When MnFe₂Si₃ (Cmmm) is calculated with PET-OMat-S (machine-learned potential) (remark: without LO-TO splitting), the highest Γ-point phonon frequency is 444 cm-1.
We ran MACE-MPA-0 (machine-learned potential) on TaNbCN (P6₃mc) (remark: without LO-TO splitting) and found that its highest Γ-point phonon frequency is 542 cm-1.
When GdCuOSe (P4/nmm) (uniaxial [100] strain of +2.25%) is calculated with GGA-PBEsol (remark: without LO-TO splitting), the highest Γ-point phonon frequency is 488 cm-1.
We ran GGA-PBEsol on Ni7Al (I4/mmm) (+1.5% biaxial strain in the (100) plane, other dimensions held) (remark: without LO-TO splitting) and found that its highest Γ-point phonon frequency is 327 cm-1.
When AlSb (F-43m) (+1.5% shear strain between [110] and [001]) is calculated with r²SCAN (remark: without LO-TO splitting), the highest Γ-point phonon frequency is 316 cm-1. When unstrained AlSb (F-43m) is measured, the highest zone-centre phonon is 319 cm⁻¹ (infrared reststrahlen reflectivity).
When RuAu (P3̄m1) is calculated with HSE (remark: without LO-TO splitting), the highest Γ-point phonon frequency is 316 cm-1.
When AsTeS₂ (P1) is calculated with r2SCAN+D3(BJ) (remark: without LO-TO splitting), the highest Γ-point phonon frequency is 374 cm-1.
When In₅AlP₆ (R3) is calculated with r²SCAN (remark: without LO-TO splitting), the highest Γ-point phonon frequency is 399 cm-1.
When lead dioxide (PbO₂) (I4₁/amd) (under biaxial strain of +3% in the (100) plane) is calculated with LDA (remark: without LO-TO splitting), the highest Γ-point phonon frequency is 676 cm-1. As measured, unstrained PbO2 (P42/mnm) has a highest zone-centre phonon of 653 cm⁻¹ (Raman).
When WO3 (Im-3) is calculated with r²SCAN (remark: without LO-TO splitting), the highest Γ-point phonon frequency is 1025 cm-1.
When ZnSc2GeN4 (I-4) is calculated with GGA-PBEsol (remark: without LO-TO splitting), the highest Γ-point phonon frequency is 685 cm-1.
We ran PET-OMAD-S+D3(BJ) (machine-learned potential) on TiSe₂Br₂ (C2/m) (fixed ZrSe₂Br₂ cell) (remark: without LO-TO splitting) and found that its highest Γ-point phonon frequency is 323 cm-1.
When Pb3CdSnS5 (R3m) is calculated with HSE (remark: without LO-TO splitting), the highest Γ-point phonon frequency is 247 cm-1.
We ran r²SCAN on TiCu3 (Pmmn) (-1% uniaxial strain along [100]) (remark: without LO-TO splitting) and found that its highest Γ-point phonon frequency is 279 cm-1.
When Y₂ScGaN₄ (Pmmm) is calculated with GGA-PBEsol (remark: without LO-TO splitting), the highest Γ-point phonon frequency is 629 cm-1.
We ran GGA-PBEsol on InAl₃As₄ (P4̄3m) (uniaxial [001] strain of -1.6%) (remark: without LO-TO splitting) and found that its highest Γ-point phonon frequency is 363 cm-1.
We ran GGA-PBEsol on K₂MgSiTe₄ (I4̄) (remark: without LO-TO splitting) and found that its highest Γ-point phonon frequency is 351 cm-1.
We ran GGA-PBEsol on CdZn₆O₇ (R3m) (remark: without LO-TO splitting) and found that its highest Γ-point phonon frequency is 570 cm-1.
When ZrVAl₂ (P4/mmm) is calculated with HSE (remark: without LO-TO splitting), the highest Γ-point phonon frequency is 339 cm-1.
We ran GFN1-xTB (tight binding) on Pb3HgTe4 (P4/mmm) (remark: without LO-TO splitting) and found that its highest Γ-point phonon frequency is 161 cm-1.
We ran r²SCAN on L12 AuNi₃ (remark: without LO-TO splitting) and found that its highest Γ-point phonon frequency is 238 cm-1.
When In₂AlGaTe₄ (P1) is calculated with GGA-PBEsol (remark: without LO-TO splitting), the highest Γ-point phonon frequency is 315 cm-1.
We ran MACE-MPA-0 (machine-learned potential) on Lu2MnCo2 (Immm) (remark: without LO-TO splitting) and found that its highest Γ-point phonon frequency is 208 cm-1.
We ran r²SCAN on Cs₂PbH₄ (I4/mmm) (remark: without LO-TO splitting) and found that its highest Γ-point phonon frequency is 885 cm-1.
When BaCaAu2Ag2 (P-3m1) (at 8 GPa) is calculated with HSE (remark: without LO-TO splitting), the highest Γ-point phonon frequency is 206 cm-1.
When K2Se (Fdd2) is calculated with r²SCAN (remark: without LO-TO splitting), the highest Γ-point phonon frequency is 156 cm-1.
When HfZrPt₂Ga₄ (Amm2) is calculated with HSE (remark: without LO-TO splitting), the highest Γ-point phonon frequency is 255 cm-1.
When Li₃Lu₂ScPt₃Sn₃ (Imm2) is calculated with GGA-PBEsol (remark: without LO-TO splitting), the highest Γ-point phonon frequency is 370 cm-1.
When Pd2Au2Sn (I4/mmm) is calculated with PET-OMAD-S (machine-learned potential) (remark: without LO-TO splitting), the highest Γ-point phonon frequency is 166 cm-1.
When TaTiMn (Imma) is calculated with PET-OMat-S (machine-learned potential) (remark: without LO-TO splitting), the highest Γ-point phonon frequency is 421 cm-1.
When SrRuTeO₆ (P312) is calculated with BEEF-vdW (remark: without LO-TO splitting), the highest Γ-point phonon frequency is 628 cm-1.
We ran GGA-PBEsol on Al₅AsSb₄ (I4̄) (P = 0.5 GPa) (remark: without LO-TO splitting) and found that its highest Γ-point phonon frequency is 331 cm-1.